Calculated properties

cubic perovskite PbSnO3 in Pm-3m, at 6 GPa | DFT (PBE) (remark: doubtful) | direction-averaged hole mass mh (harmonic mean) 1.436 m_0
layered perovskite Sr2RuO4 in I4/mmm | WC | D(E) averaged from about 0.2 eV below to about 0.2 eV above EF 0.479 states/eV per atom
AgI in F-43m, started as zinc blende | hybrid DFT (HSE06) | calculated minimum direct band gap 2.049 eV; vs expt.: band gap 2.8 eV (zincblende)
Y2TiAlO6 in Fm-3m | DFT (PBE) | E_f -3.0 eV per atom
α-magnesium antimonide, biaxial ε∥ = -2.25%, (0001) plane | DFT (LDA) (remark: without LO-TO splitting) | highest-frequency Γ mode without LO–TO splitting 263 cm⁻¹
La2RuAlO6 in R-3, -0.5% uniaxial strain along [0001] | DFT (PBEsol) | average volume per atom 11 Å3/atom
HfN₃RuZr in P3̄m1, in the HfZrNbN₃ lattice | revPBE | D(E) averaged from about 0.4 eV below to about 0.4 eV above EF 0.309 states/eV per atom
titanium(II) sulfide in P6₃mc | BLYP (remark: doubtful: it includes the strain energy of another functional's geometry) | energy per atom referenced to the R3̄m structure 218.0 meV per atom
Al3P2As in P3m1, +2.4% biaxial strain in the (0001) plane | GW (G₀W₀@PBE) | calculated band-gap energy 2.0 eV
SnPt2S6 in P-3m1, -1% biaxial strain in the (0001) plane | PBE+D3(BJ) | out-of-plane strain ε⊥ for the (0001) orientation 1.485 %
As₂Fe₂Na in I4/mmm | DFT (PBEsol) | D(E) averaged from about 0.2 eV below to about 0.2 eV above EF 0.782 states/eV per atom | spin polarisation in the vicinity of the Fermi level -27.97 % | maximum local spin moment 1.393 Bohr magnetons
cubic perovskite BTO, biaxial ε∥ = -1.5%, (001) plane | DFT (PBEsol) | ρ 6.268 g/cm³ | mean NN distance 2.132 Å | minimum distance from Ba to its nearest neighbors 2.771 Å | largest Ba–ligand distance in the first coordination shell 2.808 Å | out-of-plane strain ε⊥ for the (001) orientation 1.104 %; vs expt.: unstrained BaTiO3 (cubic, Pm-3m): density 6.02 g/cm³
ordered MoSe₁.₂₅S₀.₇₅ in Cm, under uniaxial strain of -1% in the [010] direction | GFN1-xTB (tight binding) | direction-averaged hole mass mh (harmonic mean) 1.290 m_0 | strain energy per atom 0.756 meV per atom | uniaxial stress (tension positive) -1.280 GPa
ordered In₀.₅Ga₀.₅N in P3m1, +3.6% [0001]/[11̄00] shear strain | DFT (LDA) | lowest ω_opt(Γ) (< 0 if imaginary) 105.6 cm⁻¹
AgCd₂Sr in P4/mmm | PBE+D3(BJ) | mean carrier speed at the Fermi energy 5.727 10⁵ m/s
HfO₄V in P4̄m2 | DFT (PBEsol) | E_f -2.8 eV per atom
cubic SrTiO3 in Pm-3m, +0.8% biaxial strain in the (001) plane | GW (G₀W₀@PBE) | calculated minimum direct band gap 3.499 eV; vs expt.: unstrained SrTiO3 (cubic perovskite, Pm-3m): smallest direct gap 3.77 eV (single crystal, 300 K, spectroscopic ellipsometry)
ordered InP₀.₅Sb₀.₅ in R3m, under uniaxial strain of -0.75% in the [0001] direction | vdW-DF-cx | calculated band-gap energy 0.0 eV
niobium metal | DFT (PBEsol) | D(E) averaged from about 0.2 eV below to about 0.2 eV above EF 1.490 states/eV per atom | mean carrier speed at the Fermi energy 5.711 10⁵ m/s | melting point 2648 K; vs expt.: melting point 2460 °C, or 2733 K
antimony(III) telluride, two-dimensional crystal | HSE06@PBE | ionization potential (IP) 5.0 eV
Co₂GeSiTi₂ in P6̄, under uniaxial strain of +3% in the [0001] direction | DFT (PBEsol) | calculated band-gap energy 0.0 eV
Al₂In₂S₃Se in Pm, biaxial ε∥ = -0.75%, (010) plane | DFT (LDA) (remark: doubtful) | CBM effective mass 0.39 m_0
C₅Si₄Ti₂ in R3̄m | rVV10 | ρ 3.672 g/cm³ | mean NN distance 1.959 Å | a 3.065 Å | cell length c 44.71 Å | average Ti-site bond length (6 nearest neighbors) 2.260 Å
Al₂CNTi₄ in P3̄m1, biaxial ε∥ = +1.5%, (0001) plane | DFT (PBE) | a 3.081 Å | cell length c 13.55 Å | ρ 4.047 g/cm³ | mean NN distance 2.297 Å | minimum distance from C to its nearest neighbors 2.116 Å | largest C–ligand distance in the first coordination shell 2.116 Å; vs expt.: unstrained Ti2AlC0.5N0.5 (alloy, 211 MAX phase, P63/mmc): density 4.2 g/cm³